Computed values

[PBE] VSbO2Se2 (Cmmm) (remark: doubtful: the average over energy may be far from the value at the Fermi level itself, and can even change the other way): density of electronic states g(E) within roughly 0.4 eV on either side of the Fermi level = 0.523 states/eV per atom
[PBE] cubic perovskite SrZrO3: mean atomic volume = 14.6 Å³ per atom [lab value: SrZrO3 (Pnma): volume 13.79 Å³/atom (diffraction)]
[PBEsol] Zr2NC (R-3m): mean atomic volume = 12.3 Å³ per atom
[PBE] HfNbO4 (P-4m2): density of electronic states g(E) within roughly 0.2 eV on either side of the Fermi level = 0.644 states/eV per atom